First-principles data

| formula | symmetry | system | theory | remark | highest phonon wavenumber at q = 0 (without LO–TO splitting) [cm⁻¹] | experiment |
|---|---|---|---|---|---|---|
| 2H-tin disulfide | P-3m1 | +3% biaxial strain in the (0001) plane | PET-OMAD-S+D3(BJ) (machine-learned potential) | without LO-TO splitting | 312 | unstrained SnS2 (P-3m1): highest zone-centre phonon = 339 cm⁻¹ (single crystal, room-temperature far-infrared reflectivity) |